First-principles data

* MgYCuAsP [P3m1], 2:2 superlattice: vdW-DF2 volume per atom 21.3 Å³/atom
* Ni2In3 [P-3m1]: r²SCAN volume per atom 17.6 Å³/atom; vs measured: volume = 17.65 Å³/atom (diffraction)
* Mg2LiY [P4/mmm], 1:1 superlattice: r²SCAN volume per atom 24.3 Å³/atom
* δ1-MoN: PET-MAD-S 1.6 (machine-learned potential) volume per atom 10.1 Å³/atom; vs measured: MoN (P63mc): volume = 10.01 Å³/atom (diffraction)